Simulation summary

SmO [Fm-3m] by DFT-LDA -> density of states within about 0.2 eV of the Fermi level 3.965 states/eV per atom, mean Fermi velocity 0.644 10⁵ m/s, spin polarisation near the Fermi level 95.39 %, largest spin moment on one atom 5.581 μB
Pb5Ge3O8 [Cm], -3% biaxial strain in the (010) plane by rev-vdW-DF2 -> longest distance from Ge to its first shell of neighbours 1.970 Å, strain normal to the (010) plane 1.105 %
fluorite-type CoSi2 [Fm-3m], +3% uniaxial strain along [111], other dimensions held by GFN1-xTB (tight binding) (remark: without LO-TO splitting) -> highest zone-center phonon frequency 311 cm-1
Ru2LaNaO6 [P4/mmm] by GGA-PBEsol -> volume 11.7 Å³/atom
Al4Te2SeS [P3m1] by PBE+D3(BJ) -> hole mass (harmonic mean over directions) 0.338 m_e
Sn2FeNaO6 [C2/c], ↑↓↑↓ spin stacking of (001) planes by HSE -> net magnetic moment 0.00 μB/atom
GaInMg3O6 [R3m] by r²SCAN -> theoretical smallest direct gap 2.853 eV
CuBiSeO [P4/nmm], 2.5 GPa by PET-OMat-S (machine-learned potential) -> volume 17.2 Å³/atom
Cr2O3 (chromic oxide) [R-3c] by r²SCAN -> volume 9.7 Å³/atom; vs lab value: volume 9.64 Å³/atom (diffraction)
RuO2 (ruthenium oxide) [P42/mnm], +2.4% isotropic strain within the (001) plane by WC -> theoretical band gap 0.00 eV; vs lab value: unstrained RuO2 (rutile, P42/mnm): band gap 0 eV (metallic, no gap)
MnHgTe2 [Cm] by GGA-PBEsol -> mean distance from the Hg site to its 4 nearest neighbours 2.804 Å
Nb2O5 (niobia) [Pmmn] by GGA-PBEsol -> density 4.547 g/cm³, mean distance to the nearest neighbour 1.862 Å, lattice constant a 3.817 Å, lattice constant b 12.90 Å, lattice constant c 3.943 Å, shortest distance from Nb to another atom 1.791 Å; vs lab value: Nb2O5 (phase not stated): density 4.46 g/cm³
Al2GaIn4P7 [R3m], [11-20] axis strained uniaxially by -3% by GGA-PBE -> lattice constant c 70.41 Å, density 4.020 g/cm³, mean distance to the nearest neighbour 2.445 Å, shortest distance from P to its first shell of neighbours 2.368 Å, longest distance from P to its first shell of neighbours 2.580 Å, mean transverse strain 0.749 %
CrInF4 [P-43m] by GGA-PBEsol -> volume 20.3 Å³/atom
Ti6HfC2N5 [R3m], -2.4% isotropic strain within the (0001) plane by MACE-MPA-0 (machine-learned potential) -> energy relative to the unstrained cell 19.02 meV/atom, mean in-plane stress, positive in tension -12.90 GPa
Al2CoTa [I-4m2] by vdW-DF-C09 -> theoretical band gap 0.00 eV